| Formula | Symmetry | Case | Method | Remark | Result | experiment |
|---|---|---|---|---|---|---|
| Nb2AsP | Imm2 | (010) surface, 3.4 Å film | GGA-PBEsol | - | conduction band minimum below the vacuum level 4.9 eV | - |
| TiMoSe4 | - | sheet | HSE06 | doubtful: this k-mesh is coarse for a metal | WF 5.8 eV | - |
| Mg4Ge4SN7 | P1 | dopants close together | PET-OMAD-S (machine-learned potential) | - | energy change ΔE on forming the pair from isolated defects 1.496 eV | - |
| tin ditelluride | I41/amd | neutral Cu interstitial (Cu_i), supercell size: 24 atoms, chemical potential limit: Sn-rich | LDA | doubtful: it includes the strain energy of another functional's geometry | E_f -0.3 eV | - |
| Mo2CuAl5 | P4/mmm | neutral B interstitial (B_i), 32-atom cell, μi = μi(pure element) | LAK | doubtful: it includes the strain energy of another functional's geometry | E_f 1.4 eV | - |
| MgS2 | R-3m | (11-20) surface, 9.8 Å film | MACE-MPA-0+D3(BJ) (machine-learned potential) | - | surface energy γ 0.9 J/m2 | - |
| TaNb | - | (010)-oriented film, ≈14-Å-thick layer, film plane {110} in the underlying cubic frame | SCAN | - | calculated bandgap energy 0.0 eV | - |
| cadmium monoantimonide | Pbca | (010) face, 12.2 Å thick | LDA | - | VBM depth below vacuum 4.6 eV | - |
| PbTiSb2 | R3m | neutral Pb-site vacancy (V_Pb), 28-atom cell, μi = μi(pure element) | GGA-PBE | - | E_f 0.8 eV | - |
| GaAlO3 | R-3 | (11-20) face, 7.4 Å thick | r²SCAN | - | conduction band minimum below the vacuum level 4.3 eV | - |
| niobium(IV) selenide | Cm | - | PBE+D3(BJ) | - | volume 21 Å³ per atom | NbSe2 (P-6m2): volume = 21.56 Å³/atom (diffraction) |
| copper chromium disulfide | R3m | (11-20) face, 6.9 Å thick | GGA-PBEsol | - | WF 4.9 eV | - |